Simulation summary

compound	space group	system	expt.	functional	result
rhombohedral Al₃InZn₂O₈	R-3m, No. 166	P = 4 GPa	-	r2SCAN meta-GGA	length of lattice vector a 5.745 Å; c 14.75 Å; ρ 5.371 g/cc; average distance from each atom to its closest neighbor 1.932 Å; shortest bond length from Zn to its first coordination sphere 1.958 Å; largest Zn–ligand distance in the first coordination shell 2.022 Å
rhombohedral Pb₂BaC₂O₆F₂	R-3m, No. 166	(10-10)-plane biaxial strain: -2.25%	unstrained Pb2BaC2O6F2 (R-3m): a = 5.186, c = 23.488 Å (293 K, diffraction)	rev-vdW-DF2	length of lattice vector a 5.245 Å; c 22.71 Å; ρ 6.676 g/cc; average distance from each atom to its closest neighbor 1.707 Å; shortest bond length from C to its first coordination sphere 1.296 Å; largest C–ligand distance in the first coordination shell 1.302 Å